Calculated properties

GGA-PBEsol run on Heusler FeCo2Ge (space group Fm-3m), (110) surface, 6.0 Å film finished: near-Fermi-level density of states (DOS, window half-width ≈ 0.2 eV) = 0.740 states/eV per atom, spin polarisation in the vicinity of the Fermi level = -21.66 %, largest local magnetic moment (spin contribution) = 2.855 μB
AM05 run on Ag3Na5O4 (space group I4/mmm), neutral Na vacancy (10-fold site), 24-atom cell, from the pure elements (remark: doubtful: it includes the strain energy of another functional's geometry) finished: defect formation enthalpy ΔHf = 1.9 eV
r2SCAN meta-GGA run on PbFCl-type LaOCl, (100) face, 10.3 Å film finished: ionization energy = 5.8 eV
GGA-PBEsol run on hexagonal ordered Zr0.25Ti0.75 (space group P63/mmc), (0001) face, 4.7 Å film finished: vacuum work function = 3.9 eV
SevenNet-0 (machine-learned potential) run on monoclinic TaLaO4 (space group C2/m) finished: V/N = 17 Å³/atom [experimental value: TaLaO4 (Cmc21): volume = 13.70 Å³/atom (diffraction)]
GGA-PBE run on monoclinic PtIrGeSi (space group P21/m), (010) face, 5.5 Å film finished: vacuum work function = 4.7 eV
GGA-PBE run on WSeS, 2D sheet (remark: doubtful) finished: EA = 3.4 eV
r2SCAN meta-GGA run on orthorhombic MoWO5 (space group Amm2), (010) face, 3.7 Å film finished: vacuum work function = 4.9 eV
HSE06 hybrid DFT run on tetragonal ordered Ba0.5Sr0.5TiO3 (space group P4/mmm) finished: calculated bandgap energy = 3.2 eV [experimental value: Ba0.5Sr0.5TiO3 (alloy, Pm-3m): optical gap = 3.05 eV (film, spin-coated at 5500 rpm on Si(100), annealed 850 C, reflectance Tauc plot)]
r²SCAN+D3(BJ) run on TiNbB2 (space group Amm2) finished: near-Fermi-level density of states (DOS, window half-width ≈ 0.4 eV) = 0.374 states/eV per atom
rev-vdW-DF2 run on ZrGe, film, in (10-10) orientation,, about 10 Å thick finished: vacuum work function = 4.6 eV
GGA-PBE run on hexagonal SnNaSb (space group P63mc), (10-10) face, 7.5 Å film finished: calculated bandgap energy = 0.0 eV